Within SevenNet-l3i5 (machine-learned potential), Hf2ZrTiO8 (hafnium zirconium titanium oxide) (I-4) is found to have a cell volume per atom of 11.2 Å^3/atom.

Within PBEsol, GeScInSe4 (I-4m2) is found to have a cell volume per atom of 23.5 Å^3/atom.

rock-salt AlAs (Fm-3m) was studied in PBEsol, where its cell volume per atom equals 18.0 Å^3/atom. Experiment gives AlAs (F-43m) a volume of 22.67 Å³/atom (diffraction).

TiTaMoAl9 (Fmm2) was studied in PBE, where its cell volume per atom equals 15.6 Å^3/atom.

Within PBE, CoPt3Ge2Si2 (Pm) is found to have a cell volume per atom of 15.1 Å^3/atom.

AgCrTe2 (silver chromium telluride) (R3m) (+2% biaxial strain in the (0001) plane) was studied in r2SCAN+rVV10, where its cell volume per atom equals 26.4 Å^3/atom.

Within PBE, intermetallic NiAl2In (P2/m) (+2.4% biaxial strain in the (001) plane) is found to have a cell volume per atom of 17.5 Å^3/atom.

Within PBE, CoNiO2 (cobalt nickel oxide) (R-3m) (+1.2% biaxial strain in the (11-20) plane) is found to have a cell volume per atom of 9.4 Å^3/atom.

intermetallic NiW3 (Fm-3m) was studied in PBE, where its cell volume per atom equals 15.0 Å^3/atom.

Within PBE+D3, Hg3S2Se (C2) is found to have a cell volume per atom of 24.8 Å^3/atom.

Within PET-OMat-S (machine-learned potential), MgFeO2 (magnesium iron oxide) (R-3m) is found to have a cell volume per atom of 10.1 Å^3/atom.

Within PBE, intermetallic W3Cr3Ga2 (Pmm2) is found to have a cell volume per atom of 14.1 Å^3/atom.

KFeVF6 (potassium iron vanadium fluoride) (Imma) was studied in PBE+U, where its cell volume per atom equals 16.4 Å^3/atom.

Within MACE-MPA-0 (machine-learned potential), Rb6ClBr5 (C2/m) is found to have a cell volume per atom of 36.0 Å^3/atom.

hexagonal CrSi2 (+1.2% uniaxial strain along [0001]) was studied in PBEsol, where its cell volume per atom equals 11.7 Å^3/atom. In the lab, unstrained CrSi2 (P6422) shows a volume of 12.02 Å³/atom (diffraction).

Within PBE+U, Cu4Cr3NiO8 (copper chromium nickel oxide) (C2/m) is found to have a cell volume per atom of 10.3 Å^3/atom.